How well do first-principles methods describe AgInP2O7 (P21/c)?

Density
- expt.: 4.67 g/cm³ (monoclinic, single crystal, calculated from X-ray cell)
- calculated, r2SCAN: 4.62 g/cm³

Volume
- expt.: 12.82 Å³/atom (296 K, diffraction)
- calculated, r2SCAN: 12.95 Å³/atom